According to PBE, AlGaP2 (P3m1, trigonal) has an atomic volume of 20.9 A^3/atom.

According to PBE, In3NSb2 (I-4m2) has an atomic volume of 28.2 A^3/atom.

At the r²SCAN level, PbGe (F-43m, cubic) shows an atomic volume of 31.9 A^3/atom.

According to SevenNet-l3i5+D3(BJ) (machine-learned potential), AlInPSb (Pmm2, orthorhombic) (biaxially strained by -0.75% in the (010) plane) has an atomic volume of 26.8 A^3/atom.

At the AM05 level, SnS2O6 (Pa-3, cubic) shows an atomic volume of 14.5 A^3/atom.

At the PBEsol level, InPd2Sb (Pmn2_1, orthorhombic) shows an atomic volume of 19.0 A^3/atom.

At the r²SCAN level, MoW2NbSi8 (P2/m, monoclinic) shows an atomic volume of 13.7 A^3/atom.

According to PBE, cadmium(II) selenide (Fm-3m, cubic) has an atomic volume of 23.5 A^3/atom. When CdSe (P63mc) is measured, the volume is 28.05 Å³/atom (diffraction).

According to PBEsol, La2K2SiC3O12 (Pm, monoclinic) (biaxially strained by +1.5% in the (001) plane) has an atomic volume of 14.0 A^3/atom.

According to PBEsol, WTeMo2O12 (Cm) (-1.5% biaxial strain in the (001) plane) has an atomic volume of 13.5 A^3/atom.

At the r²SCAN level, tungstic oxide (P-42_1m, tetragonal) shows an atomic volume of 13.9 A^3/atom. As measured, WO3 (P21/c) has a volume of 13.24 Å³/atom (diffraction).

According to PBEsol, La2ScGaO6 (Fm-3m) has an atomic volume of 12.3 A^3/atom.

According to PET-MAD-S 1.6 (machine-learned potential), gallium monosulfide (Fm-3m, cubic) has an atomic volume of 17.6 A^3/atom. When GaS (P63/mmc) is measured, the volume is 21.57 Å³/atom (diffraction).

According to rigid-ion Morse (force field), zirconium oxide (Pnma, orthorhombic) has an atomic volume of 22.0 A^3/atom. Measurements on ZrO2 (P21/c) find a volume of 11.73 Å³/atom (298 K, diffraction).

According to PBE+D3(BJ), HgNaAs (P4/nmm, tetragonal) has an atomic volume of 23.2 A^3/atom.

At the r²SCAN level, CuAg2Sb (P3m1, trigonal) (at 2.5 GPa) shows an atomic volume of 18.1 A^3/atom.

According to MACE-MPA-0 (machine-learned potential), scandium orthoaluminate (R3c, rhombohedral) has an atomic volume of 10.0 A^3/atom. Experiment gives ScAlO3 (Pnma) a volume of 9.30 Å³/atom (283 K, diffraction).

At the revPBE level, SnZrPb2O6 (Pmm2, orthorhombic) shows an atomic volume of 15.1 A^3/atom.

According to SevenNet-0 (machine-learned potential), Cd3F2Br4 (I4/mmm, tetragonal) (biaxially strained by +1.6% in the (001) plane) has an atomic volume of 32.3 A^3/atom.

According to PBEsol, GeTiO4 (Pmn21) has an atomic volume of 9.9 A^3/atom.

At the PET-OMat-S (machine-learned potential) level, perovskite calcium hafnium oxide shows an atomic volume of 12.9 A^3/atom.

At the PBE level, AlGa5As6 (C222, orthorhombic) shows an atomic volume of 23.9 A^3/atom.

At the PET-OMat-S (machine-learned potential) level, MnFeCoNi5 (Pmm2) (+2.4% biaxial strain in the (001) plane) shows an atomic volume of 11.3 A^3/atom.

According to PET-MAD-S 1.6 (machine-learned potential), LiBF4 (P-43m) has an atomic volume of 9.8 A^3/atom. Experimentally, LiBF4 (P3121) has a volume of 12.67 Å³/atom (200 K, diffraction).

According to PET-OMat-S (machine-learned potential), GaIn3P4 (R3m, rhombohedral) has an atomic volume of 25.1 A^3/atom.

At the r²SCAN+rVV10 level, Cu2YLaSb4 (P4mm, tetragonal) (biaxially strained by +2.4% in the (110) plane) shows an atomic volume of 24.5 A^3/atom.

At the PBE level, SnZrO4 (Cmmm, orthorhombic) (biaxially strained by -3% in the (010) plane) shows an atomic volume of 12.1 A^3/atom.

According to PBE, PbSi4Ge5 (I-4m2, tetragonal) has an atomic volume of 23.9 A^3/atom.

At the r²SCAN level, InAl4Sb5 (R3m) (at 1 GPa) shows an atomic volume of 30.1 A^3/atom.

At the PBE level, titania (P4_2/nmc, tetragonal) shows an atomic volume of 10.2 A^3/atom. Experimentally, TiO2 (P42/mnm) has a volume of 10.38 Å³/atom (diffraction).

At the PBE+D3(BJ) level, WMoSe4 (P-6m2) shows an atomic volume of 19.8 A^3/atom.

According to WC, GaIn3NAs3 (Pmm2, orthorhombic) has an atomic volume of 23.5 A^3/atom.